tetragonal Hg₂CdSeTe₂ [I4̄m2], using the Hg₂ZnSeTe₂ cell parameters
functional: hybrid DFT (HSE06)
computed lowest direct band-gap energy E_dir: 0.386 eV

trigonal PtNiAl₃ [P3m1]
functional: DFT-PBE
atomic volume: 15 Å³ per atom

orthorhombic Cd₄PTe₂Br [Pmm2], +0.8% axial strain in the [100] direction
functional: GLLB-SC
conduction-band effective mass: 0.11 m₀

ZrSi3O8 [Fmm2]
functional: CHGNet 0.3.0 (machine-learned potential)
atomic volume: 21 Å³ per atom

cubic Si₃C₅ [P4̄3m], (001) plane strained biaxially by -0.75%
functional: PBE+D3
remark: without LO-TO splitting
highest Γ-point phonon frequency: 910 cm-1

monoclinic HfZr₃O₈ [C2/c]
functional: DFT-PBE
atomic volume: 11 Å³ per atom

VSSe, ultrathin sheet
functional: revPBE
remark: doubtful
electron affinity (EA): 5.2 eV

rhombohedral Sn₃Ge₃N₈ [R3]
functional: PBE0@PBE
computed band gap E_g: 2.5 eV

trigonal NbSSe [P3m1]
functional: GFN1-xTB (tight binding)
density of states within about 0.4 eV of the Fermi energy: 1.057 states/eV per atom

cubic trilithium bismuthide
functional: DFT-PBE
remark: doubtful
ε_∞ (isotropic average): 13.33

cubic Mg₃CdTe₄ [P4̄3m], +1.12% shear, axes [001] and [110]
functional: HSE06@PBE
computed lowest direct band-gap energy E_dir: 2.472 eV
experimental value: Mg3CdTe4 (alloy, F-43m): band gap = 2.8 eV (film)

orthorhombic WVO₄ [Cmmm]
functional: DFT-PBE
magnetization M: 0.4 μB per atom

trigonal Hg₂SeTe [P3m1]
functional: DFT-PBEsol
atomic volume: 32 Å³ per atom

trigonal CeOTe [P3m1], (112̄0) plane strained biaxially by +0.8%
functional: PET-OMat-S (machine-learned potential)
atomic volume: 26 Å³ per atom

hexagonal TiMoN₂ [P6₃/mmc], (0001) plane strained biaxially by -2%
functional: DFT-PBEsol
density of states within about 0.2 eV of the Fermi energy: 0.564 states/eV per atom
ΔE vs. the undeformed cell: 18.14 meV per atom
mean biaxial stress (tension positive): -15.27 GPa

rhombohedral HfTaCSi [R3m]
functional: SevenNet-0 (machine-learned potential)
formation energy per atom: -0.7 eV/atom